DFT results

formula; symmetry; system; theory; remark; result; lab value
cotunnite-type tin(II) chloride; Pnma, orthorhombic; -; HSE06+D3; -; "lattice constant a 7.735 Å; lattice constant b 4.331 Å; lattice constant c 9.193 Å"; a = 7.793, b = 4.43, c = 9.207 Å (diffraction, on the paper's own axes)
PtLa; Cmcm, orthorhombic; -; DFT (r2SCAN); -; volume 25.3 Å³ per atom; -
scheelite-type europium(II) tungstate; -; -; r2SCAN+D3; D3 may have made this false; formation energy -2.88 eV per atom; -
wittichenite (Cu3BiS3); -; -; BEEF-vdW; -; "lattice constant a 6.852 Å; lattice constant b 7.962 Å; lattice constant c 10.537 Å"; a = 6.716, b = 7.723, c = 10.395 Å (diffraction, on the paper's own axes)
A15 triniobium aluminide; Pm-3n, cubic; -; LAK; -; formation energy -0.26 eV per atom; formation enthalpy = -77 kJ/mol (powder, 298 K, Knudsen effusion vapour pressure)
cesium sodium bismuth chloride; Fm-3m, cubic; -; RPBE; -; formation energy -1.61 eV per atom; -
In2Na2GeSe6; Cc, monoclinic; based on the r²SCAN-rVV10 crystal structure; DD-RSH-CAM with spin-orbit coupling; -; calculated least direct gap 2.98 eV; band gap = 2.47 eV (powder, UV-vis-NIR diffuse reflectance)
chromium aluminum carbide MAX phase; -; -; PBE+D3; -; bulk modulus 191 GPa; bulk modulus = 165 GPa (MAX phase)
rhombohedral LAO; -; -; r2SCAN+rVV10; -; bulk modulus 206 GPa; bulk modulus = 190 GPa
TbRbSe2; R-3m, rhombohedral; based on the r²SCAN-rVV10 crystal structure; G0W0@HSE06; 4f levels left out; calculated least direct gap 4.47 eV; -
tetragonal potassium azide; I4/mcm, tetragonal; -; r2SCAN+D3; -; formation energy -0.24 eV per atom; formation enthalpy = -0.33 kcal/mol
MnV2O4; Fd-3m; -; vdW-DF3-opt2; -; "isotropic shear modulus 42.3 GPa; isotropic Young's modulus 117 GPa; isotropic Poisson's ratio 0.387; elastic constant C11 229 GPa; elastic constant C12 146 GPa; elastic constant C13 146 GPa"; -